Computed values

BaZnS₂ (space group Pnma, no. 62) by a fit to the RPA's screening (on r²SCAN's bands) → screening parameter 1.26 Å⁻¹
ordered Ga₀.₅Al₀.₅Sb (space group R3m, no. 160), (112̄0) facet, slab: large by the study of adsorption in HSE06+D4 (starting from r²SCAN's structures) → NH₃ adsorption energy (HSE06+D4) -1.61 eV
tetragonal barium peroxide (space group I4/mmm, no. 139), (0 0 1) facet by r²SCAN → γ_surf 0.34 J/m2
copper chromium selenophosphate (space group P2₁/c, no. 14) by r²SCAN+rVV10 (remark: the magnetic order is undecided) → largest atomic magnetic moment 2.89 Bohr magnetons, saturation magnetization 0.15 T, magnetic energy difference ΔE = E_other − EFM (lowest-energy other order) 0.0 meV per magnetic atom
SrCuIn₄ (space group Cmcm, no. 63) by RPBE (remark: +0.32 eV on another face) → RPBE-calculated hydrogen adsorption energy ΔE_H* 0.00 eV
LaRu₂GeN (space group Cmcm, no. 63) by r²SCAN → K0 172 GPa
CdGaSbS (space group R3m, no. 160), v_{Cd}[0] defect, Cd-rich conditions by r²SCAN+rVV10 → defect formation energy 1.91 eV
Fe2IrGa (space group F-43m), (110) surface by r²SCAN → γ_surf 1.94 J/m2
ZnGa₂GeN₄ (space group Pmn2₁, no. 31) by G0W0 with spin-orbit coupling → calculated energy gap 3.41 eV; vs experimental value: ZnGa2GeN4 (alloy, P63mc): band gap 3.02 eV
chrome carbide (space group Pnma, no. 62), NSP calculation by r²SCAN → heat of formation 0.03 eV per atom; vs experimental value: Cr3C2 (Pnma): formation enthalpy -87.86 kJ/mol (298 K)
LaMgNi₈B₂ (space group P6/mmm, no. 191) by r²SCAN → K0 162 GPa
ScZr₁₂In₃ (space group P4/mmm, no. 123) by r²SCAN → net magnetic moment μ 0.00 Bohr magnetons per atom